Simulation summary

Within PBE0@PBE, a two-dimensional structure of HfPtS2Se2 is found to have a computed minimum vertical band gap of 2.397 eV.
Within GW (G₀W₀@PBEsol), rutile GeO2 (+2.25% biaxial strain in the (001) plane, other dimensions held) is found to have a computed minimum vertical band gap of 2.559 eV. As measured, unstrained GeO2 (rutile, P42/mnm) has a band gap of 4.68 eV.
orthorhombic ZnGeN2 was studied in PBE0@PBE, where its computed minimum vertical band gap equals 3.951 eV. In experiments on it, the band gap is 3.2 eV (powder, diffuse reflectance at room temperature).
Within revPBE+SOC, tetragonal SnSi4C5 (space group I-4) is found to have a computed minimum vertical band gap of 2.142 eV.